At the GGA-PBEsol level, Al3 Co4 Zn1 (Im-3m) (compare: mixture) shows a volume in PBEsol of 11.25 Å³ per atom and a formation energy in PBEsol of -0.471 eV per atom.
At the G0W0@r2SCAN, before the exciton level, Cl3 I1 Nb1 (Imm2) shows a calculated band gap by G0W0, before the exciton of 1.27 eV.
At the DFT-LDA level, NaSbF6 (R-3) (compare: elements) shows a volume in LDA of 13.58 Å³ per atom and a formation energy in LDA of -2.673 eV per atom. As measured, NaSbF6 (Fm-3m) has a volume of 17.13 Å³/atom (diffraction) and a formation enthalpy of -2.669 eV/atom (298 K).
According to r2SCAN+U, F15 Tc2 V3 (R32) has a magnetic moment of 0.10 μB per atom.
At the r²SCAN level, pyrochlore Cd2Sb2O7 shows a formation energy of -1.55 eV per atom.
According to GGA-PBE, B4 Ge3 O8 Te4 (I-4) has a volume of 32.3 Å³ per atom.
According to r²SCAN, Co2 In9 Na1 (P6/mmm) has a volume of 23.1 Å³ per atom.
At the r2SCAN+U level, O4 Th1 V1 (P4/nmm) shows a density of 7.20 g/cm³ and an energy above competing phases of 146 meV/atom.
According to r2SCAN+rVV10, BiPtI (P42/mmc) has a density of 9.52 g/cm³, an energy above competing phases of 61 meV/atom, a cohesive energy of 3.66 eV/atom and a states at Fermi level of 0.42 per eV per atom.
According to r2SCAN+rVV10, vacancy-ordered double perovskite Rb2ZrI6 has a formation energy of -1.40 eV per atom.
At the r²SCAN level, Ba2CeO4 (Cmce) shows a magnetic moment of 0.00 μB per atom.
At the r²SCAN level, Eu2 Sb2 Zn1 (Pmmn) shows a bulk modulus of 40 GPa. When Eu2 Sb2 Zn1 (hexagonal, Zn site half occupied, P63/mmc) is measured, the bulk modulus is 34.6 GPa (ceramic, ultrasonic sound velocities).
According to spin-polarised G0W0@HSE06, perovskite RbCoF3 has a margin from the conduction edge up to the lowest empty d level by G0W0 from HSE06 of 0.17 eV.
At the PBEsol+DMFT at 600 K with a fixed double counting level, C3 Cr2 Gd2 (C2/m) (double counting: fixed, kelvin: 600) shows a magnetic ions' share of the states at the poorer edge of the gap by DMFT, taken as 0 if there is no gap or a wide band sets it of 0.0 %.
According to r²SCAN, Cs1 F6 Hg2 K1 (P4/mmm) has a density of 6.07 g/cm³, an energy above competing phases of 24 meV/atom and a cohesive energy of 2.94 eV/atom.
According to GGA-PBE, F11 Gd3 Na2 (P1) has a formation energy of -3.72 eV per atom.